Benchmark for K2Ge2Se5 (P21/c)

### Volume
| source | value | notes |
|---|---|---|
| r2SCAN | 32.58 Å³/atom | calculated |
| vdW-DF-C09 | 30.91 Å³/atom | calculated |
| r²SCAN+rVV10 | 31.04 Å³/atom | calculated |
| PBEsol | 31.62 Å³/atom | calculated |
| HSE06 | 33.69 Å³/atom | calculated |
| MACE-MPA-0 (machine-learned potential) | 34.1 Å³/atom | calculated |
| measured | 31.09 Å³/atom | 100 K, diffraction |